AcSBr [Pnma, no. 62], (101)-oriented surface / r2SCAN+rVV10 / surface energy γ: 0.7 J/m^2
Tb2Ni2Sn [Immm, no. 71] / DFT (r2SCAN) / D_calc: 9.28 g/cm^3 / energy relative to the most stable decomposition products: 12 meV atom⁻¹ / electronic density of states at the Fermi level N(E_F): 0.59 per eV per atom
BaSc2Ga2 [I4/mmm] / DFT-PBE / heat of formation: -0.3 eV atom⁻¹
Au in Al at 225 °C and +0.6 GPa / DFT-PBEsol (remark: positive pressure is hydrostatic tension) / binding energy between a solute atom and a vacancy: 0.135 eV / barrier for the solute jump into a neighboring vacancy: 0.506 eV / attempt frequency Γ_0: 0.815 THz
InVO4 [Cmcm] / r2SCAN+rVV10 / E_ST (hole): 0.27 eV / self-trapped hole (STH) level above E_v: 1.11 eV
⅔ Cl + ⅓ NC on Si(111) / DFT-PBEsol (remark: counted from the hydrogen-terminated face) / surface stress change: -0.194 N/m
Rb2SnGeO3 [P2_13, no. 198] / DFT (r2SCAN) / net magnetic moment μ: 0.0 Bohr magnetons per atom
CoSbTe [P2_1/c, no. 14], (001)-oriented surface, no spin / r2SCAN+rVV10 / surface energy γ: 0.9 J/m^2
Na3Sc(BO3)2 [P2_1/c, no. 14] / DFT (r2SCAN) / cell volume per atom: 11 Å^3/atom [expt.: volume = 11.13 Å³/atom (153 K, diffraction)]
Rh(111), 250 °C, 100 Pa / VASP (RPBE) / minimum site-exchange energy with the second layer: 0.00 eV / O + H reaction barrier: 1.26 eV / E_act for OH + H: 0.92 eV / decimal logarithm of the time required for cleaning, in s: -0.31
SiO2: α-quartz with 1 N and 1 O added, structure 872c06 / DFT (r2SCAN) / E − E_start: -0.95 eV
Ca6Sn2ON [Fm-3m, no. 225] / DFT (r2SCAN) / cell volume per atom: 23 Å^3/atom
NaBiO3 (sodium bismuthate) [Cmcm, no. 63] / DFT (r2SCAN) / net magnetic moment μ: 0.0 Bohr magnetons per atom
Ca6TeO6(O2)3 [R-3] / DFT (r2SCAN) / cell volume per atom: 14 Å^3/atom
CsRbPtGe [P2_1/m, no. 11], (210)-oriented surface / r2SCAN+rVV10 / surface energy γ: 0.4 J/m^2
0.8-micron-thick AlAs with 5E15/cm³ doping / band-to-band tunnelling in the simulated diode, from HSE06-matched PBE bands (remark: an upper limit) / log10 tunneling leakage at breakdown: -20 A/cm²
LiZnAlF6 [P-42_1m, no. 113] / DFT (r2SCAN) / cell volume per atom: 10 Å^3/atom
Pb2Bi2U2O11 [Pm, no. 6] / DFT (r2SCAN) / D_calc: 9.42 g/cm^3 / energy relative to the most stable decomposition products: 65 meV atom⁻¹ / atomisation energy per atom: 5.29 eV atom⁻¹
AcAlO3 [Pm-3m, no. 221], (211)-oriented surface, against: InP / DFT (r2SCAN) / IP from the functional used for the slab: 6.36 eV / electron affinity (EA) from the exchange-correlation functional used for the slab: 1.63 eV
RbNi2Se2 [I4/mmm, no. 139] / DFT-PBE / net magnetic moment μ: 0.0 Bohr magnetons per atom
Ru: the Ru(0001) surface with 1 N, 1 O, 1 Ru and 1 H added, structure 3993cb / our DFT code (PBEsol) / E − E_start: 0.57 eV
AcN [Fm-3m] / r2SCAN+rVV10 / D_calc: 9.54 g/cm^3 / energy relative to the most stable decomposition products: -165 meV atom⁻¹ / atomisation energy per atom: 5.67 eV atom⁻¹
K2Li6Pd [P-3m1, no. 164] / DFT (r2SCAN) / heat of formation: -0.1 eV atom⁻¹
KNaMoO4 [Cmcm] / DFT (r2SCAN) / cell volume per atom: 17 Å^3/atom